DFT results

Experiment gives AlN (F-43m) a highest zone-centre phonon of 646 cm⁻¹ (film, infrared spectroscopic ellipsometry). Within PBEsol, AlN (biaxially strained by -1.6% in the (10-10) plane) (remark: without LO-TO splitting) is found to have a top optical phonon of 734 cm-1. ordered GeSe0.5Te0.5 [P4/mmm] (at 1.5 gigapascals) was studied in PBEsol (remark: without LO-TO splitting), where its top optical phonon equals 115 cm-1. When CdO (rocksalt, Fm-3m) is measured, the highest zone-centre phonon is 262 cm⁻¹ (infrared measurements). wurtzite CdO was studied in PBEsol (remark: without LO-TO splitting), where its top optical phonon equals 436 cm-1. Within PET-OMat-S (machine-learned potential), In3GaBN5 [R3m] (remark: without LO-TO splitting) is found to have a top optical phonon of 1150 cm-1.